When USb [Pm-3m] is calculated with SevenNet-l3i5 (machine-learned potential), the cell volume per atom is 26.0 A^3/atom. When USb (Fm-3m) is measured, the volume is 29.85 Å³/atom (diffraction).